Simulation summary

## hexagonal KTaO2 (P63/mmc)
mTASK results
calculated minimum direct band gap: 2.228 eV

## monoclinic Hf2TeSeH2Br2 (Pm)
DD-RSH-CAM results
calculated minimum direct band gap: 2.637 eV
optical transition energy (median): 5.969 eV

## β-Li3TaO4 (C2/c)
HSE06 results
calculated minimum direct band gap: 6.227 eV
measured: smallest direct gap 4.85 eV (diffuse reflectance)

## orthorhombic SnH3Cl (Cmc21)
HSE06+D3 results
calculated minimum direct band gap: 5.907 eV
hole conductivity effective mass (directional harmonic mean): 1.658 m0